1. Sn3GeSi3 in Cm: DFT-r2SCAN volume 26.3 Å³ per atom
2. Cu2ZnPbS4 in Pmn21: DFT-PBEsol density of states within about 0.4 eV of the Fermi level 0.397 states/eV per atom, energy relative to the I-4 structure 9.32 meV/atom
3. GaAlO₃ in Pmn2₁, #31, under biaxial strain of +1% in the (001) plane, other dimensions fixed: MACE-MPA-0 (machine-learned potential) energy relative to the unstrained cell 1.903 meV/atom, mean in-plane stress, positive in tension 2.115 GPa
4. GaSb: DFT (LDA) volume 27.8 Å³ per atom
5. LiBiO₃ in R3̄c, #167, at 4 GPa: DFT-PBEsol volume 11.6 Å³ per atom
6. Li₂TaAsO₆ in R3̄, #148: DFT-PBEsol calculated smallest direct gap 3.331 eV
7. ZnO in P63/mmc: PBEsol+U (remark: doubtful: it includes the strain energy of another functional's geometry) energy relative to the wurtzite structure 287.7 meV/atom
8. tetragonal SrRuO₃ in I4/mcm, #140: SevenNet-0 (machine-learned potential) volume 12.5 Å³ per atom; vs measured: SrRuO3 (Pnma): volume 12.08 Å³/atom (diffraction)
9. TiWN2 in R-3m, at 1.5 GPa: PET-OMat-S (machine-learned potential) volume 9.9 Å³ per atom
10. WMoSe₂Te₂ in P3m1, #156, under biaxial strain of +2.25% in the (0001) plane, other dimensions fixed: PBE0 calculated smallest direct gap 2.182 eV
11. ZrPtSi in Pnma, #62, shear strain of +5.4% between the [001] and [010] directions: DFT-PBE (remark: without LO-TO splitting) highest zone-center phonon 384 cm⁻¹
12. GeSi2N4 in Pm, at 10 GPa: GFN1-xTB (tight binding) electron effective mass 0.94 electron masses